Hf2ZnAl [No. 47] by MACE-MPA-0 (machine-learned potential) -> heat of formation -0.3 eV per atom
HgGaC4N4S4 [No. 82] by MACE-MPA-0 (machine-learned potential) (remark: doubtful: it relaxed to a cell whose proportions differ from the given one's by over 8%) -> heat of formation 0.0 eV per atom
HfMnPd6 [No. 123] by DFT-PBEsol -> heat of formation -0.6 eV per atom
Y2ScBN4 [Pmmm] by PET-MAD-S 1.6 (machine-learned potential) -> heat of formation -0.8 eV per atom
TaVSe5 [No. 2] by AM05 (remark: doubtful: it includes the strain energy of another functional's geometry) -> heat of formation -0.5 eV per atom
TaIr3Al2 [P4/mmm] by RPA@r²SCAN -> heat of formation -0.9 eV per atom
Hf4MoGa [No. 124] by DFT-r2SCAN -> heat of formation -0.2 eV per atom
LiBSe2 [No. 122] by PBEsol+D3(BJ) -> heat of formation -0.6 eV per atom
Zr4CoGa3 [No. 25] by BEEF-vdW (remark: doubtful: it includes the strain energy of another functional's geometry) -> heat of formation -0.5 eV per atom
BiZnPTe [No. 166] by rev-vdW-DF2 -> heat of formation -0.1 eV per atom
ScPdGa [P63/mmc] by SCAN+rVV10 -> heat of formation -1.0 eV per atom
CaSbO3 [R-3] by N12 (remark: doubtful: it includes the strain energy of another functional's geometry) -> heat of formation -2.0 eV per atom
CuAg2PCl6 [No. 146] by r²SCAN+D3(BJ) -> heat of formation -0.6 eV per atom
AuAg2S2 [No. 139] by r²SCAN+D3(BJ) -> heat of formation -0.1 eV per atom
SnSi2 [No. 225] by DFT-PBEsol -> heat of formation 0.7 eV per atom
TiV2TaSi4 [Pmm2] by DFT-r2SCAN -> heat of formation -0.3 eV per atom
Y3NiZn2Al3 [No. 189] by LAK (remark: doubtful: it includes the strain energy of another functional's geometry) -> heat of formation -0.5 eV per atom
Ta4MoSe10 [No. 160] by SG4 (remark: doubtful: it includes the strain energy of another functional's geometry) -> heat of formation -0.8 eV per atom
C10H5ClF2P2OS [No. 2] by rVV10 -> heat of formation -0.2 eV per atom
LuCuCdAs2 [No. 156] by DFT-r2SCAN -> heat of formation -0.7 eV per atom
Cs2Na2ZrSe4 [No. 21] by SevenNet-0+D3(BJ) (machine-learned potential) -> heat of formation -1.2 eV per atom
Pb2HgS2Te [Cm] by DFT-PBEsol -> heat of formation -0.3 eV per atom
HgPbTe2 [No. 115] by DFT-r2SCAN -> heat of formation -0.2 eV per atom
C12H10I2CdN2O4 [No. 2] by rVV10 -> heat of formation -0.4 eV per atom
ScHfNO2 [No. 24] by TM (remark: doubtful: it includes the strain energy of another functional's geometry) -> heat of formation -2.8 eV per atom
La5RuSe4 [No. 87] by DFT-r2SCAN -> heat of formation -1.9 eV per atom
Pd2Al [P63/mmc] by DFT-PBEsol -> heat of formation -0.8 eV per atom
IrCoSi [No. 129] by DFT-PBEsol -> heat of formation -0.4 eV per atom
SrTiO3 [No. 99] by SevenNet-l3i5+D3(BJ) (machine-learned potential) -> heat of formation -3.2 eV per atom; vs experiment: SrTiO3 (Pm-3m): formation enthalpy -1671 kJ/mol, or -3.463 eV/atom (298 K, Kubaschewski's thermochemical tables)
FeTi2Si2 [No. 12] by DFT-r2SCAN -> heat of formation -0.7 eV per atom
Ta6CrOsRu4 [No. 71] by AM05 (remark: doubtful: it includes the strain energy of another functional's geometry) -> heat of formation -0.3 eV per atom
TaW3S4Te4 [No. 6] by SOGGA (remark: doubtful: it includes the strain energy of another functional's geometry) -> heat of formation -0.5 eV per atom